Computed values

Mn3Ru4Zn in R-3m by PBEsol (remark: without LO-TO splitting) => maximum zone-center phonon frequency (no LO-TO splitting) 254 cm-1
Sr2HgGe in Fm-3m by HSEsol => strong-absorption onset (α = 10 μm⁻¹) 0.461 eV, reflectance R at λ = 589 nm 64.86 %, optical constant n at 589 nm 1.769, optical constant n at 193 nm 0.902
Ru5Ni3 in Cmmm by SevenNet-0 (machine-learned potential) => K_0 252 GPa
Hf2NbNi4Ge4 in Immm by AM05 => DOS within ~0.4 eV of E_F 0.507 states/eV per atom
Rb2CdZnF6 in Fm-3m by PBEsol => VRH Poisson's ratio 0.316, longitudinal acoustic velocity (polycrystalline average) 4.725 km/s, transverse wave speed c_T in a polycrystalline solid 2.451 km/s, θ_D^el 328.7 K
CI3F3Ge in C2/m by HSE06+D3 => mean distance between the I site and its first-shell neighbors 2.491 Å
CaMnAu2 in Fm-3m by PBEsol => wavenumber of the lowest-lying optical phonon at the Brillouin zone centre (negative if imaginary) 56.64 cm-1
BaHgSb2 in P4/nmm by r2SCAN => theoretical density 7.461 g cm⁻³, ⟨d_NN⟩ 3.186 Å, lattice parameter a 4.629 Å, c lattice constant 12.08 Å, average Hg-site bond length (4 nearest neighbors) 2.958 Å
CsHBr2 in I4/mcm by HSE06 => lattice parameter a 7.820 Å, c lattice constant 9.429 Å, theoretical density 3.383 g cm⁻³, ⟨d_NN⟩ 2.221 Å, minimum first-shell distance around Cs 3.787 Å, distance from Cs to its farthest first-shell neighbor 3.787 Å
W5MoNi2 in P-4m2 by OFR2 => DOS within ~0.2 eV of E_F 1.065 states/eV per atom
Al4BN4Sb in R3m by MACE-MPA-0 (machine-learned potential) => C44 1.09 GPa, VRH Poisson's ratio 0.409
LaYScAlO6 in R3, under biaxial strain of +1.6% in the (0001) plane by HSE06 => calculated electronic band gap 5.9 eV
Co2AgS4 in Fd-3m, P = 2.5 GPa by PBEsol => atomic volume 16 Å³/atom
SnGe3O8 in C2/m by PBEsol => atomic volume 10 Å³/atom
C28H24N2O4S4 in P-1, P = 2 GPa by r2SCAN+D3(BJ) => atomic volume 9 Å³/atom [experiment: C28H24N2O4S4 (P-1) at ambient pressure: volume = 10.78 Å³/atom (296 K, diffraction)]
Ca5PdAg4 in P4/mmm, +1% uniaxial strain along [100] by r2SCAN => atomic volume 24 Å³/atom